compound	symmetry	system	measured	method	remark	result
carborundum	P-6m2, #187	-	SiC (phase not stated): formation enthalpy = -0.338 eV/atom (298 K)	PW91	doubtful: it includes the strain energy of another functional's geometry	heat of formation 1.10 eV/atom
Hf4S7Te	R3m	-	-	DFT (PBEsol)	-	calculated density 6.419 g/cc; average nearest-neighbor distance ⟨d_NN⟩ 2.554 Å; unit-cell edge length a 7.365 Å; cell parameter along the c axis 17.61 Å; average distance from the Hf site to its 6 nearest neighbors 2.571 Å
CdZnSeTe	R3m	-	-	MACE-MPA-0+D3(BJ) (machine-learned potential)	without LO-TO splitting	highest phonon wavenumber at q = 0 (without LO–TO splitting) 177 1/cm
VTi2HfO8	Cmmm, #65	-	-	PET-OMat-S (machine-learned potential)	-	lowest zone-centre optic mode frequency (negative when imaginary) -116.4 1/cm
In2GeSiO7	Cm	-2.25% biaxial strain in the (001) plane	-	DFT (PBEsol)	-	mean atomic volume 12.2 Å³ per atom
Pd6GeSi2	P-6, #174	-	-	DFT (r2SCAN)	-	unit-cell edge length a 6.552 Å; cell parameter along the c axis 3.503 Å; calculated density 9.781 g/cc; average nearest-neighbor distance ⟨d_NN⟩ 2.483 Å
BiSb	F-43m	-	-	DFT (PBE)	-	D(E) averaged from about 0.2 eV below to about 0.2 eV above E_F 0.493 states/eV per atom; energy per atom referenced to the R3m structure 236.3 meV per atom
BiPd2As	P-6m2, #187	-	-	vdW-DF-cx	-	density of states at the Fermi energy 0.432 states/eV per atom; Fermi-surface average of v_F 8.185 10⁵ m/s
NiCrO4	Cmcm	-0.5% uniaxial strain along [100]	-	DFT (PBEsol)	-	largest on-site spin moment 1.388 Bohr magnetons; elastic strain energy 0.161 meV per atom; uniaxial tensile stress (negative in compression) -0.898 GPa
BHfN2Cl	I-4m2, #119	-	-	PET-MAD-S 1.6 (machine-learned potential)	-	lowest zone-centre optic mode frequency (negative when imaginary) 150.6 1/cm
GeSi2N4	Pm	+1.2% biaxial strain in the (100) plane	-	DFT (PBE)	-	mean atomic volume 11.4 Å³ per atom
TiVO4	I41md	-	-	DFT (PBEsol)	-	D(E) averaged from about 0.4 eV below to about 0.4 eV above E_F 0.338 states/eV per atom; spin polarization around the Fermi energy 79.39 %; largest on-site spin moment 0.943 Bohr magnetons
ZrHf2SiO8	Cmmm, #65	-	-	DFT (r2SCAN)	-	average electron effective mass 1.05 mₑ
AlBiPAs	P3m1, #156	constrained to the InAlPAs lattice	-	DFT (PBEsol)	-	average nearest-neighbor distance ⟨d_NN⟩ 2.459 Å; average distance from the Bi site to its 4 nearest neighbors 2.748 Å
GeMoCSn	P3m1, #156	-	-	DFT (r2SCAN)	-	D(E) averaged from about 0.2 eV below to about 0.2 eV above E_F 0.322 states/eV per atom; Fermi-surface average of v_F 4.460 10⁵ m/s
Ge2VSbSe5	P3m1	-	-	rVV10	-	calculated density 5.458 g/cc; average nearest-neighbor distance ⟨d_NN⟩ 2.730 Å; unit-cell edge length a 3.973 Å; cell parameter along the c axis 15.86 Å; mean radius of the first coordination shell around the selenium site 2.790 Å
ZrMoN2	P-3m1	-	-	LAK	-	D(E) averaged from about 0.2 eV below to about 0.2 eV above E_F 0.303 states/eV per atom
zinc-blende ZnS	F-43m, #216	(001) biaxial strain, ε = +1%	unstrained ZnS (sphalerite, F-43m): band gap = 3.7 eV (0 K)	DFT (PBEsol)	-	calculated E_gap 2.00 eV
Pd2LaAs2	P4/mmm, #123	-	-	DFT (PBE)	-	lowest zone-centre optic mode frequency (negative when imaginary) 75.63 1/cm
Ni2Cs2Cl3I3	Cm, #8	ferromagnetic	-	HSE03	-	largest on-site spin moment 1.593 Bohr magnetons
FeNi	Pm-3m, #221	-	Fe0.5Ni0.5 (alloy, Fm-3m): ordered moment = 2.6 μB (for Fe, neutron diffraction and magnetometry)	DFT (r2SCAN)	-	D(E) averaged from about 0.2 eV below to about 0.2 eV above E_F 1.217 states/eV per atom; spin polarization around the Fermi energy -76.78 %; largest on-site spin moment 3.231 Bohr magnetons
dimanganese antimonide	P-62m, #189	-	Mn2Sb (Cu2Sb type, P4/nmm): ordered moment = 3.87 μB (for Mn, Mn II site)	LAK	-	D(E) averaged from about 0.2 eV below to about 0.2 eV above E_F 0.431 states/eV per atom; spin polarization around the Fermi energy -3.91 %; largest on-site spin moment 3.697 Bohr magnetons
AuSbTe2	R3m, #160	-4.5% (11-20) biaxial strain, out-of-plane dimension fixed	-	DFT (PBE)	doubtful	elastic strain energy 50.21 meV per atom
zeta′-GaAg2	-	P = 1.5 GPa	-	DFT (PBEsol)	-	unit-cell edge length a 7.594 Å; cell parameter along the c axis 2.890 Å; calculated density 9.853 g/cc; average nearest-neighbor distance ⟨d_NN⟩ 2.694 Å; shortest Ag–neighbor distance in the first coordination shell 2.651 Å; longest Ag bond length in the first coordination shell 2.940 Å
CoZnRb2Cl6	P-3m1, #164	-	-	DFT (r2SCAN)	-	mean atomic volume 25.4 Å³ per atom
Cu2Ni2Ru	I4/mmm, #139	-	-	DFT (PBE)	doubtful: it includes the strain energy of another functional's geometry	heat of formation 0.19 eV/atom
cubic barium difluoride	-	(110) biaxial strain, ε = -3%	unstrained BaF2 (Fm-3m): volume = 19.86 Å³/atom (diffraction)	DFT (PBE)	-	mean atomic volume 20.0 Å³ per atom
BiLi	P4/mmm, #123	-	-	DFT (PBE)	-	mean atomic volume 24.1 Å³ per atom
Cu2YBaO5	P4/mmm, #123	(001) biaxial strain, ε = -0.75%	-	DFT (r2SCAN)	doubtful	elastic strain energy 1.747 meV per atom
NiPdSi2	Pmn2_1, #31	uniaxial [010] strain of -4.5%	-	DFT (PBE)	doubtful	elastic strain energy 17.04 meV per atom
GeTaVS6	-	2D sheet, uniaxial strain of +6% in the sheet plane, transverse to the shortest primitive vector	-	PET-OMAD-S (machine-learned potential)	-	elastic strain energy 12.64 meV per atom; 2D uniaxial stress σ (positive in tension) 2.987 N/m
VNbTaSi6	P2, #3	-	-	SevenNet-l3i5 (machine-learned potential)	-	bulk modulus B 186 GPa